| Formula | Space group | System | Functional | Result | observed |
|---|---|---|---|---|---|
| Tl2HgO2 | C2/m | - | r2SCAN+rVV10 | volume per atom 21.5 A^3/atom | - |
| Ti2MoAl | Fm-3m | - | r²SCAN | volume per atom 15.9 A^3/atom | - |
| LiTlCoS2 | Imma | - | r²SCAN | volume per atom 20.4 A^3/atom | - |
| Ca2SnN2 | Cmce | - | r²SCAN | volume per atom 17.1 A^3/atom | - |
| Zr2Pd2GaSb | R3m | - | r²SCAN | ΔE_f -0.79 eV/atom | - |
| L10 CoNi | - | double counting: fixed, kelvin: 600 | PBEsol+DMFT at 600 K with a fixed double counting, paramagnetic | band gap of the paramagnetic state from DMFT 0.0 eV; DMFT mass enhancement 2.3; Sommerfeld parameter γ per f.u. in dynamical mean-field theory (DMFT) 39.4 mJ/(mol K²); maximum persistent local moment μ_loc (one Cartesian component, paramagnetic DMFT) 1.0 μ_B; maximum DMFT instantaneous local moment √⟨m_z²⟩ 1.68 μ_B | - |
| Na2SO3 | P-3 | - | HSE06 | ΔE_f -1.71 eV/atom | formation enthalpy = -1090 kJ/mol (trigonal, 298 K) |
| SrTcO3 | Pnma | - | PBE | ΔE_f -2.11 eV/atom | - |
| NaMnVO4 | Cmcm | - | r²SCAN | ΔE_f -2.38 eV/atom | - |
| Li3MnAgAs2 | I212121 | - | r²SCAN | magnetic moment per atom 0.00 μB per atom | - |
| NiTiO3 | C2 | - | r2SCAN+U | volume per atom 10.8 A^3/atom | NiTiO3 (R-3): volume = 10.11 Å³/atom (diffraction) |
| rhombohedral Th2Fe7 | - | - | r²SCAN | maximum on-site magnetic moment 2.72 μ_B; net magnetization 1.26 T; absolute spin polarisation at the Fermi level 43 % | Th2Fe7 (Ce2Ni7 type, P63/mmc): saturation moment per atom = 1.07 μB (0 K) |
| CsF | P63/mmc | - | r2SCANh | calculated band-gap energy 7.07 eV | CsF (Fm-3m): band gap = 10.0 eV |
| La2PI2 | P-3m1 | - | r2SCAN+rVV10 | magnetic moment per atom 0.00 μB per atom | - |
| Cs2NaAcI6 | R-3 | - | r2SCAN+rVV10 | ΔE_f -1.73 eV/atom | - |
| NaBiO2 | C2/c | - | DD-r2SCANH with spin-orbit coupling | E_g^dir − E_g (DD-r2SCANH) 0.00 eV | - |